Calculations on rock-salt titanium carbide in Fm-3m with SevenNet-l3i5 (machine-learned potential) yield a V/N of 10.2 Å^3/atom. Experiment gives it a volume of 10.13 Å³/atom (diffraction).